How well do first-principles methods describe C6H9NO6 (Cc)?

### Volume
| source | value | notes |
|---|---|---|
| r²SCAN+rVV10 | 8.25 Å³/atom | calculated |
| measured | 8.66 Å³/atom | 294 K, diffraction |